Calculated properties

## rhombohedral cobalt(III) oxyhydroxide (R3m, rhombohedral)
the RPA on the volume (on r2SCAN's orbitals) results
volume by the RPA: 7.91 Å³ per atom
observed: CoO(OH) (P63/mmc): volume 7.77 Å³/atom (diffraction)

## orthorhombic RhPS (Pca2₁, orthorhombic), light: 405, lifetime: 1, gap: HSE06, bands: semilocal
HSE06, with r2SCAN's spin-orbit correction results
calculated band gap in the cell: 2.17 eV

## hexagonal ZrNiAsH(112̄1) surface (P6̄m2, hexagonal), without spin polarization
r²SCAN results
surface energy: 1.15 J/m2

## rhombohedral ZnVO₂ (R3̄m, rhombohedral)
r²SCAN results
calculated band gap: 0.47 eV

## triclinic CoGaGeO₅ (P1̄, triclinic)
r2SCAN+U results
density: 5.82 g/cm³

## Ba3Ti3H2O6 (Cmcm)
r²SCAN results
shear modulus: 59 GPa
Young's modulus: 148 GPa

## hexagonal Ni₃GaP₃ (P6₃/mmc, hexagonal)
r2SCAN+rVV10 results
formation energy: -0.21 eV/atom

## tetragonal LaMgNiN₃ (I4mm, tetragonal)
r²SCAN results
remark: the magnetic order is undecided
largest atomic moment: 0.96 μB
magnetisation: 0.11 T
size of the spin polarisation at Fermi level: 99 %
lead of parallel spins over the best other order: 1 meV per magnetic atom

## BiNi2ScO6 (R3), pH: 13
a Pourbaix diagram (r2SCAN+U, with tabulated energies of ions and oxides) results
driving force to decompose in water at pH 13 and 1.23 V: 0.04 eV per atom
share of its atoms other than O and H that dissolve or leave as gas at pH 13 and 1.23 V: 0.00 %
volume of the solids with oxygen that it turns into at pH 13 and 1.23 V, over its own: 1.2

## orthorhombic CrIr (Pmma, orthorhombic)
r²SCAN results
volume: 13.4 Å³/atom

## triclinic CoRuO₃ (P1̄, triclinic)
r2SCAN+U results
density: 6.63 g/cm³
energy above competing phases: 45 meV/atom
states at Fermi level: 0.10 per eV per atom

## cubic Ca₂SnS₄(210) surface (Fd3̄m, cubic)
r2SCAN+rVV10 results
surface energy: 0.70 J/m2